Compound	Space group	Case	expt.	Method	Calculated largest spacing between adjacent energy levels near the Fermi level [eV]	Calculated gap between the highest occupied and lowest unoccupied levels [eV]
InSeS	P21/c	neutral Se vacancy, 24-atom cell	-	HISS	2.120	2.120
rhombohedral YBiO3	R3c, #161	Sb on the Bi site (Sb_Bi), 1 in 6	YBiO3 (defective fluorite-type cubic, Fm-3m): smallest direct gap = 3.6 eV (film, spectroscopic ellipsometry and optical transmission)	MGGAC	3.611	3.611
NaBa2O6I	I4/mmm	-	-	HSE06 hybrid DFT	4.359	4.359
cubic Rb2LiInF6	Fm-3m, #225	Tl on the Rb site (Tl_Rb), 1 in 8	-	MS-PBEl	5.358	5.358